Task: estimate the rev-vdW-DF2 result for AuBr (space group P42/ncm).
Answer: atomic volume 27.7 A^3/atom
Experimentally, AuBr (P42/ncm) has a volume of 28.02 Å³/atom (diffraction).

Task: estimate the r2SCAN+U+rVV10 fit to orders result for potassium nickel vanadium fluoride (K2NiVF6) (space group P4/mmm).
Answer: magnon bandwidth from energy mapping 48 meV, θCW (fit to energies of magnetic configurations) -120 K and spin-wave velocity vsw from exchange constants fitted to different magnetic orders 12.8 km/s

Q: What does DD-r2SCANH give for Si2O3F2 (space group Fdd2)?
A: The difference between the lowest direct and fundamental band gaps (E_dir − Eg) in DD-r2SCANH is 0.00 eV.

Task: estimate the DFT-HSE06 result for K4SnSb2F14 (space group P-1).
Answer: computed direct band gap 5.73 eV

Task: estimate the DFT-r2SCAN result for Fe2TiAl (space group Fm-3m).
Answer: B0 195 GPa

Task: estimate the r2SCAN+rVV10 result for the Eu-Pt-Bi compound EuPtBi (space group F-43m).
Answer: formation enthalpy -0.86 eV atom⁻¹

Q: What does DFT-r2SCAN give for thallium platinum selenide (TlPt2Se3) (space group P-3m1)?
A: The mass density is 9.51 g cm⁻³, the energy above the convex hull of competing phases is -61 meV atom⁻¹ and the E_coh per atom is 4.03 eV atom⁻¹.

Q: What does DFT-r2SCAN give for a (103)-oriented surface of Y-Cu-Ga compound YCu2Ga2 (space group I4/mmm)?
A: The surface energy is 1.17 J/m^2.

Q: What does DFT-PBE give for lanthanum oxybromide (space group P4/nmm)?
A: The atomic volume is 24.7 A^3/atom.
As measured, LaOBr (P4/nmm) has a volume of 21.07 Å³/atom (diffraction).

Task: estimate the HSEsol result for thallium cadmium chloride (TlCd2Cl5) (space group P-3m1).
Answer: magnetic moment 0.00 Bohr magnetons per atom

Task: estimate the DFT-HSE06 result for LaBiO2Te (space group I4mm).
Answer: computed Eg 1.47 eV

Q: What does DFT-r2SCAN give for rubidium tantalum arsenide (RbTaAs2) (space group R-3m)?
A: The mass density is 6.97 g cm⁻³, the energy above the convex hull of competing phases is 112 meV atom⁻¹, the E_coh per atom is 4.10 eV atom⁻¹ and the DOS at the Fermi level is 0.25 per eV per atom.

Q: What does GW (G0W0@r2SCAN) give for rubidium cadmium antimonide (RbCdSb) (space group P-6m2) (start: r²SCAN)?
A: The computed Eg is 0.52 eV.

Q: What does DFT-r2SCAN give for potassium lithium magnesium telluride (KLiMgTe2) (space group I-4m2)?
A: The high-frequency dielectric constant ε∞ (r2SCAN) is 4.48.

Q: What does DFT-r2SCAN give for ThB4C2 (space group I4/mmm)?
A: The atomic volume is 8.7 A^3/atom.

Q: What does r2SCAN+U give for lead nickel oxide (Pb2NiO4) (space group P-1)?
A: The mass density is 8.40 g cm⁻³ and the energy above the convex hull of competing phases is 67 meV atom⁻¹.